Simulation summary

monoclinic SnGeSb4Se4Te4 in Cm, two-dimensional (2D) nanosheet, number of layers: 1 by rVV10 (remark: doubtful) => valence band maximum below the vacuum level 5.03 eV
3R-molybdenum disulfide in R3m, two-dimensional (2D) nanosheet, 2-layer stack by rSCAN (remark: doubtful) => valence band maximum below the vacuum level 5.57 eV; vs measured: MoS2 (2H monolayer, P63/mmc): ionisation energy = 6.02 eV (monolayer, UPS)
rhombohedral InGaAsSb(11-20) surface in R3m, 6.6-Å-thick slab by DFT-LDA => valence band maximum below the vacuum level 4.90 eV
trigonal GaAlNAs(11-20) surface in P3m1, 3.6-Å-thick slab by DFT (PBE) => valence band maximum below the vacuum level 5.46 eV
monoclinic HfZrO4 (HZO) in P21/m, (010) slab, 3.6-Å-thick slab by HSE06@PBE => valence band maximum below the vacuum level 7.26 eV
CaCdF4 in R-3m, (11-20) surface, 7.6 Å film by DFT (PBEsol) => valence band maximum below the vacuum level 7.00 eV
orthorhombic In3Ga2P3As2(100) surface in Imm2, 6.2-Å-thick slab by RPBE => valence band maximum below the vacuum level 4.86 eV
NaNO2 in Imm2, (110) surface, 14.8 Å film by revTPSS => valence band maximum below the vacuum level 5.74 eV
orthorhombic BaZnF4 (barium zinc fluoride) in Cmc21, (110) slab, 12.1-Å-thick slab by PBE0@PBE => valence band maximum below the vacuum level 8.54 eV
SiO2, (001) film, about 9 Å thick, with Se for the outermost O by MS2 => valence band maximum below the vacuum level 6.72 eV
YScN2, (110) film, about 10 Å thick ({100} on the underlying cubic axes) by revTPSS => valence band maximum below the vacuum level 3.10 eV
monoclinic GeSi2N4(010) surface in P21/m, 4.4-Å-thick slab by DFT-LDA => valence band maximum below the vacuum level 6.15 eV